At the r²SCAN level, Mg6NiO8 (Fm-3m) shows a mean atomic volume of 9.6 Å3/atom.

According to r²SCAN, MnFeB8 (P2/m) has a mean atomic volume of 7.2 Å3/atom.

At the HSE06 level, As2 B1 Ga2 Sb1 (#44) shows a mean atomic volume of 21.1 Å3/atom.

At the HSE06 level, SrMg5Se5S (Cm) shows a mean atomic volume of 21.5 Å3/atom.

According to HSE06, Cu9 Li2 Ni1 (#164) has a mean atomic volume of 11.9 Å3/atom.

At the HSE06 level, RhPd4Pt4 (Cm) shows a mean atomic volume of 14.8 Å3/atom.

According to MACE-MPA-0 (machine-learned potential), carbon (C) (#227) has a mean atomic volume of 5.7 Å3/atom. Experimentally, C (Fd-3m) has a volume of 5.67 Å³/atom (diffraction).

According to PET-OMat-S (machine-learned potential), C6 Cr1 Mo2 Nb3 (#12) has a mean atomic volume of 10.9 Å3/atom.

At the GGA-PBEsol level, LuNbO4 (I41/amd) shows a mean atomic volume of 13.9 Å3/atom.

According to HSE06, Mg3SSe2 (Cc) has a mean atomic volume of 25.0 Å3/atom.

According to LDA, Li8SrCaBi4 (P2/m) has a mean atomic volume of 22.4 Å3/atom.

According to LDA, Pd5S (P-1) has a mean atomic volume of 14.1 Å3/atom.

At the GGA-PBEsol level, Al1 In3 P2 Sb2 (#35) shows a mean atomic volume of 28.3 Å3/atom.

According to MACE-MPA-0 (machine-learned potential), Au4 Ca1 Pd1 Pt1 (#119) has a mean atomic volume of 19.1 Å3/atom.

According to GGA-PBEsol, La1 Te4 Tl5 (#12) has a mean atomic volume of 35.6 Å3/atom.

At the vdW-DF level, Li6AsP (Amm2) shows a mean atomic volume of 16.1 Å3/atom.